DFT results

Mg3Cd2Zn3S8 (space group Cmm2) by TPSS → CBM effective mass 0.21 m₀
orthorhombic AlNbO4 (space group No. 36) by DFT-PBE → average volume per atom 12.3 Å³/atom
rhombohedral ZrSSe (space group No. 160), nanosheet, 3 monolayers by DFT (LDA) → calculated band gap 0.23 eV [observed: ZrSSe (P-3m1): band gap = 1.46 eV (single crystal, n-type, approximate)]
CsCl-type RuSi (space group Pm-3m), neutral C interstitial, 32-atom cell, Si-rich by WC (remark: doubtful: it includes the strain energy of another functional's geometry) → formation energy 3.97 eV
cubic NbC, (001) face, 17.9 Å thin film by DFT-PBE → DOS near EF (about ±0.2 eV) 0.393 states/eV per atom
GaAs, (110) thin film, thickness: approx. 8 Å by HSE06@PBE → electron affinity χ 3.67 eV
cubic Mg2Si (space group No. 225) by HSE06@PBE → calculated Eg (direct) 2.572 eV [observed: smallest direct gap = 2.17 eV]
HfS2, nanosheet by DFT-HSE06 → E_vac − E_VBM 6.99 eV
hexagonal LaCl3 (space group No. 176), (0001) face, 4.3 Å thin film by DFT-HSE06 → calculated band gap 6.62 eV [observed: bulk LaCl3 (P63/m): optical gap = 6.53 eV (10 K, luminescence excitation spectrum)]
PbCdTe2 (space group R-3m), Bi substituting for Te, 1 in 14 by DFT-r2SCAN (remark: doubtful: it includes the strain energy of another functional's geometry) → energy of substitution 1.47 eV
Sn4S5Se3 (space group Pm), sheet, 2 layers by PBE+D3(BJ) → average nearest-neighbour interatomic distance 2.611 Å, separation of the outermost nuclei along the surface normal 9.296 Å, mean interlayer distance 5.960 Å
CdHg4S5 (space group I-4m2) by Stillinger-Weber (force field) → frequency of the lowest Γ-point optical mode (negative values denote imaginary frequencies) 45.21 cm⁻¹